First-principles data

With PET-OMAD-S (machine-learned potential), we obtain for Li$_2$BeSnSe$_4$ [I-4] an elastic constant C44 of 24.59 GPa, a Poisson's ratio (Hill average) of 0.310, a longitudinal speed of sound in a polycrystal of 3.751 km/s, a transverse speed of sound in a polycrystal of 1.967 km/s and an elastic Debye temperature of 231.6 K. With HSE06, we obtain for W$_4$Mo$_3$ [R3m] a volume of 15.7 Å³/atom. With SevenNet-0+D3(BJ) (machine-learned potential), we obtain for bismuth sulfochloride (BiSCl) [P3m1] a lowest optical phonon at the zone centre (negative if imaginary) of 87.58 cm⁻¹. With GGA-PBEsol, we obtain for Sc3N [P63/mcm] a formation energy of -0.93 eV/atom. Calculations on CsCl-type iron monosilicide with GGA-PBEsol yield a Poisson's ratio (Hill average) of 0.294, a longitudinal speed of sound in a polycrystal of 7.888 km/s, a transverse speed of sound in a polycrystal of 4.257 km/s and an elastic Debye temperature of 652.1 K. As measured, FeSi (B20, P213) has a Debye temperature of 680 K (from elastic constants). With HSE06, we obtain for Sc$_3$Pt$_2$Zn [P4/mmm] a calculated band gap of 0.00 eV. With r2SCAN+D4, we obtain for Ga$_2$AlBP$_4$ [Amm2] (-4.5% [010] uniaxial strain, lateral dimensions fixed) a lowest optical phonon at the zone centre (negative if imaginary) of 81.42 cm⁻¹. With GGA-PBEsol, we obtain for GaAl$_2$BN$_4$ [I-4] (at a pressure of 8 GPa) a calculated smallest direct gap of 2.997 eV. With r²SCAN, we obtain for CoPt$_2$Ni [P2/m] ((001) biaxial strain, ε = +1.2%) a calculated band gap of 0.00 eV. Calculations on Al4SiC4 [P63mc] (-0.75% biaxial strain in the (0001) plane) with DD-PBE0 yield a calculated band gap of 1.94 eV. As measured, unstrained Al4SiC4 (hexagonal, P63mc) has a band gap of 2.4 eV (single crystal, UV-Vis-NIR transmittance). With r2SCAN+D3(BJ), we obtain for GeAsSe [Pnna] (ε_[010] = +2.25%, uniaxial) a calculated band gap of 1.84 eV. With rSCAN, we obtain for ordered In$_{0.5}$Ga$_{0.5}$N [P3m1] (ε_[0001] = -3%, uniaxial) a calculated band gap of 0.84 eV. Experiment gives In0.5Ga0.5N (alloy, wurtzite, P63mc) a band gap of 1.75 eV (film, 295 K, optical absorption). With LDA, we obtain for La$_2$PdCu [Amm2] a volume of 23.5 Å³/atom. With HSE06, we obtain for SnGeTi2O6 [Pm] a calculated band gap of 3.31 eV. Calculations on CuSn [P2/m] with HSE06 yield a density of states within about 0.4 eV of the Fermi level of 0.312 states/eV per atom. Calculations on Y$_2$Co$_2$RhGe [C2/m] with PET-OMat-S (machine-learned potential) yield a bulk modulus of 121 GPa.